{"compound": "Ba3P4", "space_group": "Fdd2", "method": "r2SCAN", "volume [Å³ per atom]": 30.4, "measured": "volume = 29.74 Å³/atom (diffraction)"}